First-principles data

When tetragonal SnCuAg₂Te₄(100) [I4̄2m, No. 121] (15.3 Å thick film) is calculated with BEEF-vdW, the vacuum work function is 4.96 eV.
When the (10-10) surface of MgScGa [P63/mmc] (4.1 Å film) is calculated with r2SCAN+SOC, the vacuum work function is 3.42 eV.
We ran vdW-DF3-opt2 on the (100) surface of IrPt [P4/nmm] (6.8 Å film) and found that its vacuum work function is 5.32 eV.
We ran r2SCAN+D3(BJ)-ATM on the (001) surface of Ti6C2O [P42/mnm] (13.7 Å film) and found that its vacuum work function is 3.18 eV.
When the (100) surface of Zr2TiGa2 [P4/mbm] (10.5 Å film) is calculated with HSE06, the vacuum work function is 3.79 eV.
When the (100) surface of Hf2Zr2CN [Cmmm] (15.1 Å film) is calculated with r2SCAN+SOC, the vacuum work function is 3.46 eV.
We ran HSE06 on I substituting for Se (3-fold site) in a sheet of Bi2Sb2Se3Te3 (1 in 6) (remark: doubtful) and found that its vacuum work function is 4.43 eV.
We ran HISS on the (110) surface of Pt5Au [P4/mmm] (3.9 Å film) and found that its vacuum work function is 5.86 eV.
When tetragonal Al₃Ni₂Pd(110) [P4/mmm, No. 123] (10.3 Å thick film) is calculated with HSE06, the vacuum work function is 4.88 eV.
When tetragonal ordered Mg₁.₅Zn₀.₅Au(110) [P4/mmm, No. 123] (11.7 Å thick film) is calculated with PBEsol, the vacuum work function is 4.11 eV.
When cubic ordered CoGa₀.₅Al₀.₅(110) [Fm3̄m, No. 225] (10.0 Å thick film) is calculated with HSE06 (remark: doubtful: the cells may be in different spin or electronic states, so their differences needn't come from the stated change), the vacuum work function is 4.76 eV.
When a slab cut parallel to the (110) plane of PdPtSc₂ (ca. 9 Å thick, outermost palladium exchanged for ruthenium) is calculated with HSE06, the vacuum work function is 3.93 eV.
We ran SG4 on monoclinic BiRuAs(010) [P2₁/c, No. 14] (6.4 Å thick film) and found that its vacuum work function is 4.22 eV.
We ran PBEsol on orthorhombic RhMg₂(010) [Cmcm, No. 63] (13.6 Å thick film) and found that its vacuum work function is 3.71 eV.
We ran r2SCAN on monoclinic CuPtLa₃(010) [C2/m, No. 12] (8.1 Å thick film) and found that its vacuum work function is 2.88 eV.
When tetragonal MgCa₅(110) [P4/mmm, No. 123] (11.1 Å thick film) is calculated with r2SCAN, the vacuum work function is 2.89 eV.
When cubic CuRuYLa(110) [F4̄3m, No. 216] (7.3 Å thick film) is calculated with HSEsol+SOC, the vacuum work function is 3.21 eV.
When tetragonal ZnRu₄Hf₅(101) [P4/mmm, No. 123] (12.6 Å thick film) is calculated with HSE06, the vacuum work function is 3.67 eV.
We ran BLYP on trigonal Cu₂AsCl(112̄0) [P3m1, No. 156] (6.6 Å thick film) and found that its vacuum work function is 4.94 eV.
When a slab cut parallel to the (101̄0) plane of AlLa₆Sb₂ (≈7-Å-thick layer with the outermost La substituted by Y, indices in the ordered crystal's lattice basis) is calculated with PBEsol, the vacuum work function is 3.10 eV.
When tetragonal LaMg₅Sr₄(110) [P4/mmm, No. 123] (8.6 Å thick film) is calculated with r2SCAN, the vacuum work function is 2.85 eV.
When a slab cut parallel to the (001) plane of Ag₈Y₃ (approximately 11 Å thick, {210} in cubic notation, with copper replacing the outermost silver) is calculated with PBEsol, the vacuum work function is 3.64 eV.
When tetragonal Rh₂Ru(001) [I4/mmm, No. 139] (17.0 Å thick film) is calculated with PBEsol, the vacuum work function is 4.96 eV.
When the (100) surface of Bi2CuO4 [I4/mmm] (9.8 Å film) is calculated with HSE06, the vacuum work function is 4.84 eV. When Bi2CuO4 (P4/ncc) is measured, the work function is 5.79 eV (film, UPS secondary-electron cutoff).